Computed values

Cu4GaHo2Si3 (P4mm) by DFT-PBEsol → electrical resistivity due to phonon scattering at 300 K along the least resistive direction 10.20 μΩ cm, electrical resistivity anisotropy ratio (max/min) 1.07, Ziman resistivity ρ_e-ph at T = 77 K 1.62 μΩ cm, temperature coefficient of resistivity (TCR) due to electron-phonon scattering at 300 K 0.373 % per K, Drude relaxation time at 300 K 17.8 fs, PBEsol plasma energy 5.08 eV
layered perovskite O4Sr2V by DFT-PBEsol → electrical resistivity due to phonon scattering at 300 K along the least resistive direction 26.83 μΩ cm
CdCu2Sm2 (P4/mbm) by DFT-PBEsol → electrical resistivity due to phonon scattering at 300 K along the least resistive direction 46.87 μΩ cm, electrical resistivity anisotropy ratio (max/min) 1.11, Ziman resistivity ρ_e-ph at T = 77 K 10.55 μΩ cm, temperature coefficient of resistivity (TCR) due to electron-phonon scattering at 300 K 0.344 % per K, Drude relaxation time at 300 K 6.5 fs, PBEsol plasma energy 3.85 eV
Ba2KO (Cmme) by DFT (r2SCAN) → electrical resistivity due to phonon scattering at 300 K along the least resistive direction 20.69 μΩ cm
Sn2Ta (Fddd) by DFT-PBEsol → electrical resistivity due to phonon scattering at 300 K along the least resistive direction 47.10 μΩ cm, electrical resistivity anisotropy ratio (max/min) 1.46, Ziman resistivity ρ_e-ph at T = 77 K 11.00 μΩ cm, temperature coefficient of resistivity (TCR) due to electron-phonon scattering at 300 K 0.345 % per K, Drude relaxation time at 300 K 6.9 fs, PBEsol plasma energy 3.64 eV
C3Nb2Ti (P-3m1) by DFT-PBEsol → electrical resistivity due to phonon scattering at 300 K along the least resistive direction 16.73 μΩ cm, electrical resistivity anisotropy ratio (max/min) 1.07, Ziman resistivity ρ_e-ph at T = 77 K 1.36 μΩ cm, temperature coefficient of resistivity (TCR) due to electron-phonon scattering at 300 K 0.455 % per K, Drude relaxation time at 300 K 7.3 fs, PBEsol plasma energy 6.20 eV
Fe3Zn5 (P4/mmm) by DFT-PBEsol → electrical resistivity due to phonon scattering at 300 K along the least resistive direction 13.52 μΩ cm, average phonon-limited current spin polarization 80 %, magnitude of the mean phonon-limited current spin polarization 80 %, max. current spin polarization P_max over all directions (e–ph scattering only) 94 %
Hf6N5 (C2/m) by DFT (r2SCAN) → electrical resistivity due to phonon scattering at 300 K along the least resistive direction 35.48 μΩ cm
Ca2InPd2 (C2/c) by DFT (r2SCAN) → electrical resistivity due to phonon scattering at 300 K along the least resistive direction 12.28 μΩ cm
Ge4La3Pd4 (Immm) by DFT (r2SCAN) → electrical resistivity due to phonon scattering at 300 K along the least resistive direction 62.97 μΩ cm
B32 GaLi by DFT-PBEsol → electrical resistivity due to phonon scattering at 300 K along the least resistive direction 37.82 μΩ cm, electrical resistivity anisotropy ratio (max/min) 1.00, Ziman resistivity ρ_e-ph at T = 77 K 6.38 μΩ cm, temperature coefficient of resistivity (TCR) due to electron-phonon scattering at 300 K 0.362 % per K, Drude relaxation time at 300 K 15.7 fs, PBEsol plasma energy 2.87 eV
AlCoFe2 (P4/nmm) by DFT-PBEsol → electrical resistivity due to phonon scattering at 300 K along the least resistive direction 10.01 μΩ cm, average phonon-limited current spin polarization 76 %, magnitude of the mean phonon-limited current spin polarization 76 %, max. current spin polarization P_max over all directions (e–ph scattering only) 84 %
Nd3ZnO (Cmcm) by DFT (r2SCAN) → electrical resistivity due to phonon scattering at 300 K along the least resistive direction 83.73 μΩ cm
C6Hf5Ta (C2/m) by DFT-PBEsol → electrical resistivity due to phonon scattering at 300 K along the least resistive direction 13.05 μΩ cm, electrical resistivity anisotropy ratio (max/min) 1.07, Ziman resistivity ρ_e-ph at T = 77 K 1.25 μΩ cm, temperature coefficient of resistivity (TCR) due to electron-phonon scattering at 300 K 0.493 % per K, Drude relaxation time at 300 K 16.5 fs, PBEsol plasma energy 4.69 eV
B2La3N4 (Immm) by DFT (r2SCAN) → electrical resistivity due to phonon scattering at 300 K along the least resistive direction 20.08 μΩ cm
CuNb2Si2 (Immm) by DFT (r2SCAN) → electrical resistivity due to phonon scattering at 300 K along the least resistive direction 20.23 μΩ cm
C4NbTi4 (I4/m) by DFT (r2SCAN) → electrical resistivity due to phonon scattering at 300 K along the least resistive direction 28.18 μΩ cm
Co2Fe8Ga (C2/m) by DFT-PBEsol → electrical resistivity due to phonon scattering at 300 K along the least resistive direction 6.34 μΩ cm, average phonon-limited current spin polarization 88 %, magnitude of the mean phonon-limited current spin polarization 88 %, max. current spin polarization P_max over all directions (e–ph scattering only) 92 %
Cs3Cd7 (Cmmm) by DFT (r2SCAN) → electrical resistivity due to phonon scattering at 300 K along the least resistive direction 164.33 μΩ cm
V8InC4 (C2/m) by DFT (r2SCAN) → electrical resistivity due to phonon scattering at 300 K along the least resistive direction 62.71 μΩ cm
Hf5N4 (R-3m) by DFT (r2SCAN) → electrical resistivity due to phonon scattering at 300 K along the least resistive direction 75.46 μΩ cm
WC-type vanadium nitride by DFT-PBEsol → electrical resistivity due to phonon scattering at 300 K along the least resistive direction 18.69 μΩ cm, electrical resistivity anisotropy ratio (max/min) 1.04, Ziman resistivity ρ_e-ph at T = 77 K 0.54 μΩ cm, temperature coefficient of resistivity (TCR) due to electron-phonon scattering at 300 K 0.579 % per K, Drude relaxation time at 300 K 82.3 fs, PBEsol plasma energy 1.77 eV; vs measured: VN (Fm-3m): plasma energy = 6.4 eV (film, 300 nm, spectroscopic ellipsometry)
AsNb2Ni (P2_1/m) by DFT (r2SCAN) → electrical resistivity due to phonon scattering at 300 K along the least resistive direction 39.59 μΩ cm
Ca2Cu2Ga (Immm) by DFT (r2SCAN) → electrical resistivity due to phonon scattering at 300 K along the least resistive direction 11.24 μΩ cm